DFT results

- GeSiCSn in I2_12_12_1, uniaxial [010] strain of +2%: DFT-r2SCAN electron band mass 0.41 m₀
- akimotoite (MgSiO3) in R-3, -3% biaxial strain in the (11-20) plane: DFT-HSE06 atomic volume 8.3 Å^3/atom [experiment: unstrained MgSiO3 (R-3): volume 8.75 Å³/atom (diffraction)]
- LaCuAuGa2 in I-4m2: DFT-HSE06 (remark: without LO-TO splitting) highest-frequency Γ mode without LO–TO splitting 211 1/cm
- fcc iron, uniaxial [110] strain of -0.5%: AM05 atomic volume 11.4 Å^3/atom [experiment: unstrained Fe (Fm-3m): volume 11.58 Å³/atom (diffraction)]
- LiCdCl3 in Cmc21: r²SCAN+D3(BJ) atomic volume 22.9 Å^3/atom
- potassium oxopentachloromolybdate(V) in I4mm, uniaxial [100] strain of -3%: DFT-r2SCAN theoretical band gap 1.33 eV
- PdPtNiGa in P4/nmm: DFT-HSE06 atomic volume 13.5 Å^3/atom
- lead iron tantalate in Pmm2, +2% strain along [001], no Poisson relaxation: DFT-PBEsol (remark: not the ground state) net magnetic moment μ 0.41 Bohr magnetons per atom
- V4CoNi3Si4 in Pmm2, under 4 GPa: DFT-PBEsol density of states N(E) averaged over approximately E_F ± 0.4 eV 0.646 states/eV per atom
- RbPrSe2 in R-3m, under 1 GPa: mBEEF (remark: doubtful) density of states N(E) averaged over approximately E_F ± 0.2 eV 0.837 states/eV per atom
- La2Pt8P in Amm2, uniaxial [100] strain of +2.4%: TPSS theoretical band gap 0.00 eV
- CdGa4Sb4S in R3m, uniaxial [11-20] strain of +2.4%: vdW-DF2 strain energy E_s 2.628 meV/atom, σ (uniaxial, tension positive) 1.195 GPa
- MgIn2HfO6 in R-3: DFT-r2SCAN hole effective mass m_h* harmonically averaged over directions 1.649 m₀, polycrystalline Poisson's ratio ν (Hill average) 0.270, longitudinal sound velocity v_l (polycrystalline) 5.900 km s⁻¹, transverse elastic wave velocity in the polycrystal 3.311 km s⁻¹, elastic Debye temperature θ_D 474.3 K
- HfFe2Al in Pm-3m: PET-OMat-S (machine-learned potential) atomic volume 13.7 Å^3/atom
- InMnGaCl6 in P312, alternating spin-up and spin-down (10-10) planes: DFT-HSE06 (remark: doubtful: it includes the strain energy of another functional's geometry) energy relative to the FM-initialized state 1.34 meV per Mn atom
- cubic sodium selenoantimonate: DFT-HSE06 theoretical lowest direct bandgap 1.826 eV
- CrPtF6 in P-1, lattice parameters set to CuPtF6 values: DFT-r2SCAN (remark: doubtful) electron band mass 1.60 m₀
- BaPdAuGa in R3m, lattice parameters set to BaPdCuGa values: SevenNet-0 (machine-learned potential) bulk modulus B 77 GPa
- ordered TiCoPdGa0.5Al0.5 in P-4m2: DFT-HSE06 formation energy -0.79 eV atom⁻¹
- CaK2Se2 in P-3m1, +1.6% (10-10) biaxial strain: DFT-HSE06 lattice parameter c 8.272 Å, D_calc 2.825 g/cm³, mean distance to the closest neighbouring atom 3.087 Å, shortest Ca nearest-neighbour distance 3.102 Å, longest Ca–X distance (X = first-shell neighbor) 3.187 Å, ε_⊥ (normal to the (10-10) plane) -1.391 %
- CsNaMgPb in Ama2, uniaxial [001] strain of -0.75%: DFT-PBEsol (remark: doubtful: the average over energy may be far from the value at the Fermi level itself, and can even change the other way) density of states N(E) averaged over approximately E_F ± 0.2 eV 0.374 states/eV per atom
- RuTi3Al4 in P4/mmm: TM theoretical band gap 0.00 eV
- Sc3UCo6Ge2 in P3m1: PET-OMat-S (machine-learned potential) atomic volume 14.3 Å^3/atom
- hcp yttrium in P6_3/mmc: MACE-MPA-0 (machine-learned potential) VRH shear modulus G 23.68 GPa, isotropic Young's modulus in the Voigt–Reuss–Hill (VRH) scheme 60.03 GPa, polycrystalline Poisson's ratio ν (Hill average) 0.268, longitudinal sound velocity v_l (polycrystalline) 4.050 km s⁻¹, transverse elastic wave velocity in the polycrystal 2.281 km s⁻¹, elastic Debye temperature θ_D 236.9 K [experiment: shear modulus 25.5 GPa (α), Young's modulus 63.5 GPa (CRC handbook value), Poisson's ratio 0.265 (hcp), longitudinal speed of sound 4.38 km/s, transverse speed of sound 2420 m/s, or 2.42 km/s (α), Debye temperature 214 K (approximate value)]